DFT results

Compound  Space group  System  experiment  Method  Remark  Result
PrMn8Co4  I4/mmm, no. 139  -  -  DFT (PBE)  -  formation energy per atom 0.03 eV/atom
SeS2  C2  -  -  PBE+D3(BJ)  -  static dielectric constant κ 9.9
Fe6PtCo  P4/mmm, no. 123  (110) biaxial strain, ε = +3%  -  DFT (PBEsol)  -  magnetic moment per atom 2.27 Bohr magnetons per atom
Ge2SeTe  Cm  -  -  HSE06@PBE  -  calculated band-gap energy 0.63 eV
PtPdSe3S  P21, no. 4  uniaxial strain ∥ [010]: +3%  -  rev-vdW-DF2  -  energy relative to the unstrained structure 7.297 meV/atom; uniaxial stress (tension positive) 3.671 GPa
NiSc  Pm-3m, no. 221  (001) biaxial strain, ε = +3%  unstrained NiSc (Pm-3m): volume 15.94 Å³/atom (diffraction)  DFT (r2SCAN)  -  cell volume per atom 16.1 Å³/atom
Bi2RuTiO6  R3, no. 146  -  -  MACE-MPA-0 (machine-learned potential)  without LO-TO splitting  highest Γ-point phonon frequency 577 cm-1
Zr2N2O  P1, no. 1  uniaxial strain ∥ [001]: -3%  -  DFT (PBEsol)  doubtful  directionally averaged hole effective mass (harmonic mean) 0.895 m_e
Ta2NbC3  P-6m2  -2% uniaxial strain along [0001]  -  DFT (r2SCAN)  -  cell volume per atom 13.0 Å³/atom
MnFePtNi  Pmmm, no. 47  (100) biaxial strain, ε = +2%  -  DFT (PBE)  not the ground state  magnetic moment per atom 1.44 Bohr magnetons per atom
WPCl  -  two-dimensional (2D) nanosheet, strained +1% along both in-plane axes  -  PET-OMAD-S (machine-learned potential)  -  lowest ω_opt(Γ) (< 0 if imaginary) 200.3 cm-1
trigonal LN  -  (10-10) biaxial strain, ε = +2.4%  -  DFT (PBE)  doubtful  electron effective mass 1.08 m_e